orthorhombic GeS (Pnma), +3.6% biaxial strain in the (100) plane by rev-vdW-DF2 -> calculated minimum vertical band gap 1.464 eV [experiment: unstrained GeS (Pnma): smallest direct gap = 1.59 eV (single crystal, 295 K, photoreflectance)]
Sc2In2GaN5 (R3m, #160), (0001)-plane biaxial strain: -0.75% by LDA -> out-of-plane strain normal to (0001) 0.433 %